crystal  symmetry  system  experimental value  functional  average volume per atom [Å³/atom]
ZrPtGe  P63mc  -  ZrPtGe (Pnma): volume 16.91 Å³/atom (295 K, diffraction)  DFT (r2SCAN)  18.0
Mg3Zr2Ru  P4/mmm  -  -  DFT-PBEsol  20.4
SnPbSeTe  Pmm2  -  -  hybrid DFT (HSE06)  32.3
TiSnO4  I41md  -  -  TM  11.4
Cu5Si (pentacopper silicide)  P-62m  -3% [11-20] uniaxial strain  -  DFT (r2SCAN)  11.5
MgSiO3 (magnesium metasilicate)  R32  P = 4 GPa  MgSiO3 (Pbca) at ambient pressure: volume 10.42 Å³/atom (diffraction)  DFT-PBEsol  8.6
IrAgCu2  P4/mmm  P = 10 GPa  -  HISS  13.1
h-BN  P63/mmc  +2.4% biaxial strain in the (0001) plane  unstrained BN (P63/mmc): volume 9.04 Å³/atom (diffraction)  GFN1-xTB (tight binding)  9.7
Pb4SSeTe2  R3m  -  -  MACE-MPA-0 (machine-learned potential)  32.0
Re3Ga  Fm-3m  -  -  DFT (LDA)  14.2
MgHfCuZn  Imm2  -  -  DFT-PBEsol  16.1
Mg2CdHgTe4  I-4  -  -  HISS+SOC  34.0